DFT results

At the GGA-PBEsol level, MgCo3Ni3Sn6 (space group #35) (-1.6% biaxial strain in the (001) plane) shows a calculated Eg of 0.00 eV.
At the GGA-PBE level, Cu3Al5 (space group #25) (-2.25% uniaxial strain along [001]) shows a length of lattice vector a of 3.801 angstrom, a cell length b of 5.701 angstrom, a lattice parameter c of 5.312 angstrom, a volumetric mass density of 4.696 g cm⁻³, a ⟨dNN⟩ of 2.613 angstrom and a shortest center-to-vertex distance in the Cu coordination polyhedron of 2.580 angstrom.
According to rigid-ion Morse (force field), SnGe2O6 (space group #21) has a volume per atom of 19.2 Å^3/atom.
According to GGA-PBEsol, a 2D sheet of niobium diselenide (NbSe2) (-1.2% biaxial strain in its plane) has an average DOS within approximately ±0.2 eV of the Fermi level of 0.863 states/eV per atom, an energy difference ΔE with respect to the unstrained lattice of 4.383 meV atom⁻¹ and a mean normal membrane stress (tension positive) of -1.567 N/m.
According to WC, TaNb3VN5 (space group #160) (at 8 GPa) has an average DOS within approximately ±0.2 eV of the Fermi level of 0.530 states/eV per atom.
According to r²SCAN, HgZn3Te4 (space group P3m1) (+3% biaxial strain in the (11-20) plane, other dimensions held) has a ⟨σ∥⟩ (tension positive) of 2.909 GPa.
At the revPBE level, ordered Zr0.5Hf0.5N (space group #187) shows an average DOS within approximately ±0.2 eV of the Fermi level of 0.257 states/eV per atom.
According to SevenNet-l3i5 (machine-learned potential), ordered Ga0.25Al0.75P0.5Sb0.5 (space group #115) (+1% biaxial strain in the (001) plane) has an energy difference ΔE with respect to the unstrained lattice of 1.291 meV atom⁻¹ and a ⟨σ∥⟩ (tension positive) of 0.826 GPa.
At the GGA-PBEsol level, PbSiGe2 (space group #25) (+1.6% uniaxial strain along [100]) shows an average DOS within approximately ±0.2 eV of the Fermi level of 0.077 states/eV per atom, an energy difference ΔE with respect to the unstrained lattice of 1.662 meV atom⁻¹ and a tension-positive uniaxial stress of 1.282 GPa.
At the GGA-PBE level, Sc2YN3 (space group C2/m) shows a volume per atom of 12.6 Å^3/atom.
According to GFN1-xTB (tight binding), wurtzite InAs (space group P63mc) has a volume per atom of 28.1 Å^3/atom. Experiment gives InAs (F-43m) a volume of 27.79 Å³/atom (diffraction).
According to GGA-PBEsol, silver sulfide (Ag2S) (space group #63) (started as P21/c) (remark: doubtful: it relaxed to a cell whose proportions differ from the given one's by over 8%) has a formation energy per atom of -0.04 eV/atom. In experiments on Ag2S (acanthite, P21/c), the formation enthalpy is -32.6 kJ/mol, or -0.113 eV/atom (298.15 K).